{"formula": "orthorhombic AuSi4", "sg": "Ccce", "case": "10 GPa", "xc": "PBEsol", "lattice constant a [angstrom]": 5.468, "unit-cell edge length b [angstrom]": 9.860, "lattice parameter c [angstrom]": 5.507, "volumetric mass density [g/cc]": 6.920, "⟨dNN⟩ [angstrom]": 2.387, "smallest first-neighbour distance of silicon [angstrom]": 2.359}
{"formula": "monoclinic Ni3PdRu4Si4", "sg": "Pm", "case": "uniaxial strain ∥ [010]: -0.5%", "xc": "r2SCAN", "lattice constant a [angstrom]": 5.247, "unit-cell edge length b [angstrom]": 3.911, "lattice parameter c [angstrom]": 7.259, "volumetric mass density [g/cc]": 8.938, "⟨dNN⟩ [angstrom]": 2.362, "smallest first-neighbour distance of ruthenium [angstrom]": 2.323}
{"formula": "rhombohedral AlGa5N6", "sg": "R3", "xc": "MACE-MPA-0 (machine-learned potential)", "incompressibility [GPa]": 159}
{"formula": "Hf5NbC3N3", "sg": "P3m1", "case": "+1% biaxial strain in the (0001) plane", "xc": "CHGNet 0.3.0 (machine-learned potential)", "volume [A^3/atom]": 12.0}
{"formula": "Ba3SeTe2", "sg": "P-6m2", "xc": "PBE", "volume [A^3/atom]": 41.9}
{"formula": "rhombohedral Co2P2S3Se3", "sg": "R3", "xc": "rev-vdW-DF2", "volume [A^3/atom]": 18.8}
{"formula": "orthorhombic CaO6SrVZr", "sg": "Pmmm", "xc": "PBEsol", "volumetric mass density [g/cc]": 4.885, "⟨dNN⟩ [angstrom]": 2.103, "lattice constant a [angstrom]": 3.993, "unit-cell edge length b [angstrom]": 5.578, "lattice parameter c [angstrom]": 5.585, "⟨d⟩ from the V site to its 6 NNs [angstrom]": 1.927}
{"formula": "orthorhombic BrS", "sg": "Aea2", "xc": "r²SCAN+rVV10", "CBM effective mass [m_0]": 3.27}
{"formula": "rhombohedral BaO6Sc2Sn", "sg": "R32", "xc": "rigid-ion Morse (force field)", "volume [A^3/atom]": 13.2}
{"formula": "monoclinic HfN3TiZr", "sg": "C2/m", "xc": "PET-OMat-S (machine-learned potential)", "incompressibility [GPa]": 236}
{"formula": "MoTe2", "case": "isolated sheet, +2.4% in-plane biaxial strain", "xc": "PBEsol", "⟨dNN⟩ [angstrom]": 2.722, "geometric thickness (center to center of the outermost atoms) [angstrom]": 3.549, "smallest first-neighbour distance of tellurium [angstrom]": 2.722, "maximum first-shell bond length around tellurium [angstrom]": 2.722}
{"formula": "monoclinic Mo3N8Ta4W", "sg": "C2/m", "case": "+0.75% (010) biaxial strain", "xc": "PET-OMat-S (machine-learned potential)", "volume [A^3/atom]": 10.6}
{"formula": "orthorhombic CaCeCuO4", "sg": "Aem2", "case": "+1% (001) biaxial strain, out-of-plane dimension fixed", "xc": "LDA", "electronic DOS in a window of about ±0.4 eV centered on the Fermi energy [states/eV per atom]": 0.345, "E_strain [meV atom⁻¹]": 1.985, "avg. in-plane stress (+ = tension) [GPa]": 3.155}
{"formula": "HfGe3Si2N8", "sg": "Pm", "xc": "PET-MAD-S 1.6 (machine-learned potential)", "volume [A^3/atom]": 12.3}
{"formula": "orthorhombic B4Fe", "sg": "Pnnm", "case": "-2.4% (100) biaxial strain", "xc": "LDA", "electronic DOS in a window of about ±0.2 eV centered on the Fermi energy [states/eV per atom]": 0.321, "E_strain [meV atom⁻¹]": 16.61, "avg. in-plane stress (+ = tension) [GPa]": -16.48}
{"formula": "dyscrasite (Ag3Sb)", "sg": "Pmm2", "case": "+1% (100) biaxial strain", "xc": "PBE", "volume [A^3/atom]": 20.3, "measured": "unstrained Ag3Sb (Pmm2): volume = 18.69 Å³/atom (diffraction)"}